DFT results

According to PBE+D3(BJ), PtZrS4 (space group P2/m) (+1.6% biaxial strain parallel to (100), zero out-of-plane strain) has an energy relative to the unstrained cell of 4.623 meV/atom and a mean in-plane stress, positive in tension of 2.380 GPa.
According to GGA-PBE, MgRuO3 (space group R-3) has a density of 5.346 g/cm³, a mean distance to the nearest neighbour of 2.022 Å, a lattice constant a of 5.105 Å, a lattice constant c of 14.31 Å and a mean distance from the Ru site to its 6 nearest neighbours of 2.024 Å.
According to LDA, ZnSn2CuO4 (space group Imm2) (at a pressure of 3 GPa) has a density of states within about 0.2 eV of the Fermi level of 0.334 states/eV per atom and a largest spin moment on one atom of 0.000 μB.
At the GGA-PBEsol level, ordered InGa0.5Al0.5S3 (space group P-6m2) shows a calculated band gap of 0.34 eV.
According to GGA-PBEsol, ordered BaAgP0.5Sb0.5 (space group P-6m2) has a calculated band gap of 0.00 eV.
According to PET-MAD-S 1.6 (machine-learned potential), tetragonal PbTiO3 (space group P4mm) has a volume of 13.1 Å³/atom. In the lab, it shows a volume of 12.62 Å³/atom (298 K, diffraction).
At the GGA-PBE level, a two-dimensional structure of ordered ReS0.5Se1.5 shows a density of states within about 0.2 eV of the Fermi level of 0.235 states/eV per atom.
According to MACE-MPA-0 (machine-learned potential), K2TeI6 (space group Fm-3m) (remark: without LO-TO splitting) has a highest zone-center phonon frequency of 153 cm-1.
According to PET-OMAD-S (machine-learned potential), ordered Cd0.5Zn0.5S0.75Se0.25 (space group P3m1) has a volume of 22.7 Å³/atom.
At the GGA-PBEsol level, Ti6GaPb (space group P-6m2) (+1% uniaxial strain along [11-20]) (remark: doubtful) shows a density of states within about 0.2 eV of the Fermi level of 0.890 states/eV per atom.
At the GGA-PBE level, RuZrSr2O6 (space group I4/m) (+1% uniaxial strain parallel to [001]) shows a volume of 13.3 Å³/atom.
At the r²SCAN level, Ce2ZnZrO6 (space group Fm-3m) shows a net magnetic moment of 0.20 μB/atom.